Computed values

Sc2N in P63mc, hexagonal (+3.6% biaxial strain in the (11-20) plane, other dimensions held) was studied in HSE06, where its calculated energy gap equals 0.00 eV.

Within r2SCAN, SrRu2Ge2 in I4/mmm, tetragonal is found to have a ρλ along the c-axis of 28.37 10⁻¹⁶ Ω m².

BaPd2Ag4 in I4/mmm, tetragonal was studied in SOGGA (remark: without LO-TO splitting), where its top zone-centre optical mode equals 197 cm⁻¹.

KNa2TlBrCl3 in Pm (+3% biaxial strain in the (001) plane, other dimensions held) was studied in PBEsol, where its calculated energy gap equals 3.54 eV.

NiS6F2 in C2/m, monoclinic was studied in HSE06, where its calculated minimum direct band gap equals 2.920 eV.

Experiment gives Zr2Se (Pnnm) a volume of 19.91 Å³/atom (diffraction). Zr2Se in P-3m1, trigonal was studied in GFN1-xTB (tight binding), where its mean atomic volume equals 27.0 Å³/atom.

Within PBEsol, TaPdIn in Cmcm is found to have a ρ(300 K) of 33.6 uOhm cm.

Within r2SCAN, SiCN2 in Pmn21, orthorhombic (+2% biaxial strain in the (001) plane) is found to have an a-axis length of 2.686 Å, a lattice constant b of 4.516 Å, a cell parameter along the c axis of 6.032 Å, a mass density of 3.091 g/cm³, a nearest-neighbor distance averaged over all atoms of 1.547 Å and a minimum first-shell distance around C of 1.460 Å.

Ag2CuVTe4 in P-42m, tetragonal was studied in PBEsol (remark: without LO-TO splitting), where its top zone-centre optical mode equals 273 cm⁻¹.

IO2F in Cc was studied in GW (G0W0@r2SCAN), where its calculated minimum direct band gap equals 4.061 eV.

Within PBEsol, SnGe2SiTe8 in P-4 (remark: doubtful: it relaxed to a cell whose proportions differ from the given one's by over 8%) is found to have a calculated minimum direct band gap of 0.226 eV.

Within HISS, Y2CuAgC in P4/mmm is found to have a single-crystal elastic constant C33 of 184.3 GPa, a single-crystal elastic constant C44 of 27.01 GPa, a Poisson's ratio (Voigt–Reuss–Hill average) of 0.311, an isotropic aggregate V_P of 4.850 km/s, a transverse acoustic velocity v_T in polycrystalline form of 2.540 km/s and an elastic-constant Debye temperature T_D of 316.2 K.

Au2GeSTe2 in P3m1, trigonal (on the lattice of In2GeSTe2) was studied in M06-SX, where its calculated energy gap equals 0.00 eV.

Within r2SCAN, K2LiI2Br in Immm is found to have an E_form of -1.76 eV per atom.

Within HISS+SOC, cesium hexafluorobromate (CsBrF6) in R-3m, rhombohedral (+2.25% biaxial strain in the (11-20) plane, other dimensions held) is found to have a calculated energy gap of 5.68 eV.

fluorite-type nickel disilicide (+3% uniaxial strain along [110], other dimensions held) was studied in HSE06, where its lowest zone-center optical phonon frequency (negative if imaginary) equals 280.5 cm⁻¹.